DFT results

formula & space group & measured & theory & atomic volume [Å^3/atom] \\
\hline
rhombohedral Zn$_{5}$FeScO$_{8}$ (zinc iron scandium oxide) & R3m, no. 160 & - & r2SCAN+U & 11.7 \\
tetragonal sulphur (S) & I4mm, no. 107 & S (Fddd): volume = 25.76 Å³/atom (298 K, diffraction) & rev-vdW-DF2 & 31.6 \\
hexagonal Ta$_{2}$Te$_{5}$ (tantalum telluride) & P6$_{3}$/mmc, no. 194 & - & r2SCAN+rVV10 & 28.8 \\
trigonal Zn$_{5}$N$_{3}$ (zinc nitride) & P-31m, no. 162 & - & r²SCAN & 13.0 \\